Sn2GeTe3 (space group P-3m1), -2% biaxial strain in the (0001) plane by DFT-PBEsol => lattice constant a 4.235 Å, lattice constant c 11.06 Å, density 6.698 g/cm³, mean distance to the nearest neighbour 3.035 Å, shortest distance from Te to its first shell of neighbours 2.956 Å, longest distance from Te to its first shell of neighbours 3.122 Å
LaTa3O9 (space group C2/m), +0.8% uniaxial strain along [001] by DFT-PBEsol => lattice constant a 16.67 Å, lattice constant b 5.530 Å, lattice constant c 9.750 Å, density 7.495 g/cm³, mean distance to the nearest neighbour 2.001 Å, shortest distance from La to its first shell of neighbours 2.595 Å
HfSiO4 (space group F-43m) by DFT-PBE (remark: doubtful) => lattice constant a 8.244 Å, mean distance from the Hf site to its 4 nearest neighbours 1.937 Å
pilsenite (Bi4Te3) by DFT-PBEsol => lattice constant a 4.440 Å, lattice constant c 41.48 Å, density 8.572 g/cm³, mean distance to the nearest neighbour 3.095 Å [experimental value: a = 4.446, c = 41.94 Å (pilsenite, X-ray diffraction), density = 8.45 g/cm³ (pilsenite)]
ordered Sn0.5Si0.5O2 (space group P21/c), at 5 GPa by DFT-PBEsol => lattice constant a 5.226 Å, lattice constant b 4.522 Å, lattice constant c 5.237 Å, density 6.062 g/cm³, mean distance to the nearest neighbour 1.811 Å, shortest distance from Si to its first shell of neighbours 1.734 Å
LaIrGe3 (space group I4mm) by DFT (r2SCAN) => lattice constant a 4.449 Å, lattice constant c 10.09 Å, density 9.127 g/cm³, mean distance to the nearest neighbour 2.596 Å, shortest distance from La to its first shell of neighbours 3.245 Å, longest distance from La to its first shell of neighbours 3.535 Å [experimental value: a = 4.434 Å (single crystal, 300 K, single-crystal X-ray diffraction)]
HfSn2S5Se, two-dimensional (2D) nanosheet by DFT (r2SCAN) => lattice constant a 3.682 Å, lattice constant b 19.27 Å, mean distance to the nearest neighbour 2.567 Å, height between the outermost atoms 3.112 Å, shortest distance from Se to its first shell of neighbours 2.659 Å, longest distance from Se to its first shell of neighbours 2.754 Å
YCI, sheet, +3% uniaxial strain in its plane, at right angles to a shortest lattice vector by DFT (LDA) => lattice constant a 3.797 Å, lattice constant b 7.330 Å, mean distance to the nearest neighbour 2.232 Å, height between the outermost atoms 6.764 Å, shortest distance from C to its first shell of neighbours 1.319 Å, longest distance from C to its first shell of neighbours 1.319 Å
TiSi2C3 (space group P3m1), at 15 GPa by DFT-PBEsol => lattice constant a 2.735 Å, lattice constant c 9.191 Å, density 3.907 g/cm³, mean distance to the nearest neighbour 1.807 Å, shortest distance from C to its first shell of neighbours 1.526 Å, longest distance from C to its first shell of neighbours 1.647 Å
KZn2BO3Cl2 (space group R32), +1.6% biaxial strain in the (0001) plane by DFT-PBEsol => lattice constant a 5.034 Å, lattice constant c 25.24 Å, density 2.695 g/cm³, mean distance to the nearest neighbour 1.903 Å, shortest distance from O to its first shell of neighbours 1.383 Å, longest distance from O to its first shell of neighbours 1.383 Å [experimental value: unstrained KZn2BO3Cl2 (R32): a = 4.962, c = 26.386 Å (293 K, X-ray diffraction)]
Pb4SnTe5 (space group C2/m), -0.5% biaxial strain in the (100) plane by DFT-PBEsol => lattice constant a 15.11 Å, lattice constant b 4.510 Å, lattice constant c 11.05 Å, density 8.031 g/cm³, mean distance to the nearest neighbour 3.180 Å, shortest distance from Sn to its first shell of neighbours 3.150 Å
IrNiSi2 (space group Pmm2) by DFT-PBEsol => lattice constant a 2.906 Å, lattice constant b 3.470 Å, lattice constant c 4.933 Å, density 10.25 g/cm³, mean distance to the nearest neighbour 2.358 Å
ordered Hf0.5Zr0.25Ti0.25O2 (space group R3m), at 8 GPa by DFT (r2SCAN) => lattice constant a 3.522 Å, lattice constant c 34.03 Å, density 8.505 g/cm³, mean distance to the nearest neighbour 2.112 Å, shortest distance from O to its first shell of neighbours 2.002 Å, longest distance from O to its first shell of neighbours 2.474 Å
SrSnHfZrO6 (space group R3m) by DFT-PBE => lattice constant a 5.896 Å, lattice constant c 14.67 Å, density 6.452 g/cm³, mean distance to the nearest neighbour 2.130 Å
ordered Ga0.75Al0.25P (space group Amm2), at 1.5 GPa by DFT-PBEsol => lattice constant a 3.831 Å, lattice constant b 7.661 Å, lattice constant c 10.83 Å, density 3.764 g/cm³, mean distance to the nearest neighbour 2.344 Å
Al3PN2 (space group Cmc21) by DFT-PBE => lattice constant a 10.20 Å, lattice constant b 5.800 Å, lattice constant c 5.372 Å, density 2.926 g/cm³, mean distance to the nearest neighbour 1.994 Å, shortest distance from N to its first shell of neighbours 1.918 Å
CV2 (space group P-3m1) by DFT-PBEsol => lattice constant a 2.861 Å, lattice constant c 4.481 Å, density 5.954 g/cm³, mean distance to the nearest neighbour 2.006 Å [experimental value: a = 2.906, c = 4.597 Å (Mo2C type, pseudohexagonal), density = 5.75 g/cm³ (Mo2C type, x-ray)]
LaBMnO5 (space group P31) by PBE+U => lattice constant a 7.056 Å, lattice constant c 6.949 Å
CoNiSi4 (space group R-3m), +1.5% uniaxial strain along [11-20] by DFT-PBE => lattice constant a 3.803 Å, lattice constant c 18.63 Å, density 4.863 g/cm³, mean distance to the nearest neighbour 2.310 Å, shortest distance from Ni to its first shell of neighbours 2.344 Å, longest distance from Ni to its first shell of neighbours 2.368 Å
wurtzite GaSb (space group P63mc) by DFT-PBE => lattice constant a 4.382 Å, lattice constant c 7.224 Å, density 5.294 g/cm³, mean distance to the nearest neighbour 2.689 Å [experimental value: GaSb (F-43m): density = 5.62 g/cm³ (298 K)]
Cu2ZnGeTe4 (space group I-42m), +1.6% biaxial strain in the (001) plane by DFT (LDA) => lattice constant a 6.008 Å, lattice constant c 11.49 Å, density 6.211 g/cm³, mean distance to the nearest neighbour 2.535 Å, shortest distance from Cu to its first shell of neighbours 2.505 Å, longest distance from Cu to its first shell of neighbours 2.505 Å [experimental value: unstrained Cu2ZnGeTe4 (stannite, I-42m): density = 6.067 g/cm³ (300 K, X-ray); unstrained Cu2ZnGeTe4 (I-42m): a = 5.999, c = 11.918 Å (powder X-ray diffraction)]
TaWC2 (space group R-3m), +2.4% uniaxial strain along [1-100] by DFT-PBE => lattice constant a 3.188 Å, lattice constant c 15.19 Å, density 14.71 g/cm³, mean distance to the nearest neighbour 2.211 Å, shortest distance from Ta to its first shell of neighbours 2.225 Å, longest distance from Ta to its first shell of neighbours 2.247 Å
AgCu2Sn (space group Amm2), -1% biaxial strain in the (100) plane by DFT-PBEsol => lattice constant a 4.422 Å, lattice constant b 5.607 Å, lattice constant c 9.859 Å, density 9.611 g/cm³, mean distance to the nearest neighbour 2.687 Å, shortest distance from Ag to its first shell of neighbours 2.694 Å
CaIn2 (space group P63/mmc), +1.2% biaxial strain in the (0001) plane by DFT (r2SCAN) => lattice constant a 4.962 Å, lattice constant c 7.769 Å, density 5.407 g/cm³, mean distance to the nearest neighbour 3.064 Å, shortest distance from Ca to its first shell of neighbours 3.261 Å, longest distance from Ca to its first shell of neighbours 3.885 Å [experimental value: unstrained CaIn2 (CaIn2 type, P63/mmc): a = 4.9, c = 7.75 Å]